First-principles data

Mg2Cd in Cmcm
functional: DFT (PBE)
calculated band gap: 0.00 eV

Co$_{5}$Ge$_{2}$Si$_{3}$ in P4/mmm
functional: DFT (PBEsol)
unit-cell edge length a: 2.750 Å
c-axis length: 14.61 Å
ρ: 7.879 g/cm³
⟨d$_{NN}$⟩: 2.396 Å
shortest Co–neighbor distance in the first coordination shell: 2.340 Å
maximum distance from Co to its first-shell neighbors: 2.750 Å

TiNb$_{3}$Co$_{4}$ in P4/mmm, -2% isotropic strain within the (001) plane
functional: DFT (PBE)
mean density of states in a window of roughly ±0.2 eV centred on E$_{F}$: 1.032 states/eV per atom
spin polarisation near the Fermi level: 28.82 %
maximum site-projected spin moment: 1.260 Bohr magnetons
strain-induced change in total energy: 9.179 meV per atom
mean in-plane stress σ$_{∥}$ (positive = tensile): -4.147 GPa

Co$_{2}$Ni$_{2}$Ag in R-3m
functional: EAM (force field)
remark: without LO-TO splitting
highest optical phonon frequency at Γ: 295 1/cm

Ca$_{3}$BiCoO$_{6}$ in R-3c
functional: DFT (r2SCAN)
net spin moment: 0.00 Bohr magnetons per atom

Sc2Ti2O7 in C2/m, +1.5% uniaxial strain along [100]
functional: MACE-MPA-0 (machine-learned potential)
strain-induced change in total energy: 1.711 meV per atom
uniaxial stress (+ tensile, − compressive): 2.682 GPa

perovskite SrFeO$_{3}$
functional: DFT (PBE)
remark: doubtful: the k-mesh, or the interpolation on it, may be too coarse
maximum site-projected spin moment: 2.678 Bohr magnetons
observed: ordered moment = 2.7 μB (perovskite, for Fe, 77 K, helical spin structure)

Ge$_{5}$Si$_{7}$ in P3m1
functional: hybrid DFT (HSE06)
calculated band gap: 1.00 eV

CaFCl in P4/nmm
functional: DFT (LDA)
min. optical phonon freq. at Γ (imag. as negative): 155.6 1/cm
average high-frequency dielectric constant: 3.255
zero-frequency electronic refractive index (directional average): 1.804
linear birefringence (e-ray index minus o-ray index): -0.034
observed: refractive index = 1.668 (rorisite, at 589 nm, in the basal plane)

HfTiO4 in Pmmm, -1.5% uniaxial strain along [010]
functional: rSCAN
remark: doubtful
electron effective mass m*: 0.94 m_0

AuSiAs in F-43m
functional: WC
mean density of states in a window of roughly ±0.2 eV centred on E$_{F}$: 0.302 states/eV per atom

Al$_{6}$MoO$_{12}$ in R-3
functional: hybrid DFT (HSE06)
calculated band gap: 3.69 eV

zincblende FeN
functional: DFT (LDA)
V/N: 8.9 Å3/atom
observed: volume = 9.99 Å³/atom (diffraction)

Mn2BiI in P3m1
functional: DFT (PBEsol)
net spin moment: 0.00 Bohr magnetons per atom

Ga4PAsSb2 in P1, +2.25% uniaxial strain along [100]
functional: DFT (PBE)
strain-induced change in total energy: 3.522 meV per atom
uniaxial stress (+ tensile, − compressive): 1.986 GPa

CuInSSe in R3m, uniaxial strain ε = -0.5% along [11-20]
functional: DFT (PBE)
V/N: 23.5 Å3/atom